cubic double perovskite Ba₂YNbO₆ was studied in PET-OMAD-S (machine-learned potential), where its shear modulus (Hill average) equals 77.30 GPa, its Young's modulus (Hill average) equals 195.8 GPa, its elastic constant C11 equals 282.3 GPa, its elastic constant C12 equals 68.19 GPa, its elastic constant C44 equals 62.03 GPa and its Poisson's ratio (Hill average) equals 0.266. In experiments on Ba2YNbO6 (Fm-3m), the Young's modulus is 217 GPa (nanoindentation).
AgCuCr2Se4 (space group Cm) was studied in MACE-MPA-0 (machine-learned potential), where its shear modulus (Hill average) equals 23.38 GPa and its Young's modulus (Hill average) equals 62.87 GPa.
Within DFT (r2SCAN), trigonal SnSi₅ (space group P3m1, trigonal) is found to have a shear modulus (Hill average) of 56.96 GPa, a Young's modulus (Hill average) of 138.9 GPa, an elastic constant C11 of 163.9 GPa, an elastic constant C12 of 44.05 GPa and an elastic constant C13 of 36.86 GPa.
trigonal ordered CdSe₀.₅Te₀.₅ (space group P3m1, trigonal) was studied in Stillinger-Weber (force field), where its shear modulus (Hill average) equals 24.31 GPa, its Young's modulus (Hill average) equals 62.29 GPa, its elastic constant C11 equals 80.78 GPa, its elastic constant C12 equals 32.24 GPa, its elastic constant C13 equals 28.68 GPa and its elastic constant C33 equals 86.08 GPa.
monoclinic ordered Si₀.₅Ge₀.₅ (space group P2₁, monoclinic) was studied in PET-OMat-S (machine-learned potential), where its shear modulus (Hill average) equals 47.55 GPa, its Young's modulus (Hill average) equals 112.5 GPa, its Poisson's ratio (Hill average) equals 0.183, its Vickers hardness (empirical estimate) equals 7.181 GPa, its longitudinal speed of sound in a polycrystal equals 5.391 km/s and its transverse speed of sound in a polycrystal equals 3.357 km/s.
hexagonal ZrRh₃B₂ (space group P6/mmm, hexagonal) was studied in SevenNet-l3i5 (machine-learned potential), where its shear modulus (Hill average) equals 66.69 GPa, its Young's modulus (Hill average) equals 182.5 GPa, its elastic constant C11 equals 320.2 GPa, its elastic constant C12 equals 171.6 GPa, its elastic constant C13 equals 208.7 GPa and its elastic constant C33 equals 262.6 GPa.
monoclinic ordered In₀.₂₅Ga₀.₇₅N (space group Cm, monoclinic) was studied in GFN1-xTB (tight binding), where its shear modulus (Hill average) equals 43.46 GPa, its Young's modulus (Hill average) equals 112.6 GPa, its Poisson's ratio (Hill average) equals 0.296, its Vickers hardness (empirical estimate) equals 6.562 GPa, its longitudinal speed of sound in a polycrystal equals 5.139 km/s and its transverse speed of sound in a polycrystal equals 2.768 km/s.
Within Stillinger-Weber (force field), tetragonal ordered Cd₀.₈Hg₀.₂Se (space group I-4m2, tetragonal) is found to have a shear modulus (Hill average) of 28.41 GPa, a Young's modulus (Hill average) of 72.34 GPa, an elastic constant C11 of 93.90 GPa, an elastic constant C12 of 27.62 GPa, an elastic constant C13 of 37.91 GPa and an elastic constant C33 of 83.59 GPa.
Within rigid-ion Morse (force field), Mg4SnSiO8 (space group C2/m) is found to have a shear modulus (Hill average) of 64.49 GPa, a Young's modulus (Hill average) of 168.7 GPa, a Poisson's ratio (Hill average) of 0.308, a longitudinal speed of sound in a polycrystal of 7.575 km/s, a transverse speed of sound in a polycrystal of 3.988 km/s and an elastic Debye temperature of 599.1 K.
Within PET-OMat-S+D3(BJ) (machine-learned potential), monoclinic ScTaCl₈ (space group P2, monoclinic) is found to have a shear modulus (Hill average) of 6.41 GPa, a Young's modulus (Hill average) of 16.37 GPa and a Poisson's ratio (Hill average) of 0.278.
orthorhombic ordered AlP₀.₇₅Sb₀.₂₅ (space group Amm2, orthorhombic) (using the Al₄P₃As cell parameters) was studied in MACE-MPA-0 (machine-learned potential), where its shear modulus (Hill average) equals 37.67 GPa, its Young's modulus (Hill average) equals 101.5 GPa, its Poisson's ratio (Hill average) equals 0.347, its longitudinal speed of sound in a polycrystal equals 7.146 km/s, its transverse speed of sound in a polycrystal equals 3.459 km/s and its elastic Debye temperature equals 417.8 K.
trigonal Hf₃Nb₃Al₆C₁₀ (space group P-3m1, trigonal) was studied in SevenNet-l3i5 (machine-learned potential), where its shear modulus (Hill average) equals 116.5 GPa, its Young's modulus (Hill average) equals 293.9 GPa, its elastic constant C11 equals 373.4 GPa, its elastic constant C12 equals 148.5 GPa, its elastic constant C13 equals 119.7 GPa and its elastic constant C33 equals 330.1 GPa.
Within MACE-MPA-0+D3(BJ) (machine-learned potential), rhombohedral ordered In₀.₅Ga₀.₅AlS₃ (space group R3, rhombohedral) is found to have a shear modulus (Hill average) of 34.15 GPa, a Young's modulus (Hill average) of 91.61 GPa, an elastic constant C11 of 154.0 GPa, an elastic constant C12 of 81.66 GPa, an elastic constant C13 of 60.15 GPa and an elastic constant C33 of 155.2 GPa.
rhombohedral InB₄As₅ (space group R3m, rhombohedral) was studied in SevenNet-l3i5 (machine-learned potential) (remark: doubtful: it relaxed to a cell whose proportions differ from the given one's by over 8%), where its shear modulus (Hill average) equals 36.05 GPa, its Young's modulus (Hill average) equals 95.01 GPa, its elastic constant C11 equals 152.1 GPa, its elastic constant C12 equals 63.67 GPa, its elastic constant C13 equals 54.51 GPa and its elastic constant C33 equals 134.4 GPa.
Within MACE-MPA-0 (machine-learned potential), monoclinic RuPt₂NiSi₄ (space group Pm, monoclinic) is found to have a shear modulus (Hill average) of 80.26 GPa, a Young's modulus (Hill average) of 211.0 GPa, a Poisson's ratio (Hill average) of 0.314, a longitudinal speed of sound in a polycrystal of 5.531 km/s, a transverse speed of sound in a polycrystal of 2.878 km/s and an elastic Debye temperature of 396.1 K.
tetragonal ordered AgAl₀.₅In₀.₅Te₂ (space group I-4, tetragonal) was studied in PET-OMat-S (machine-learned potential), where its shear modulus (Hill average) equals 14.63 GPa, its Young's modulus (Hill average) equals 38.98 GPa, its elastic constant C11 equals 51.39 GPa, its elastic constant C12 equals 33.07 GPa, its elastic constant C13 equals 32.82 GPa and its elastic constant C33 equals 49.03 GPa.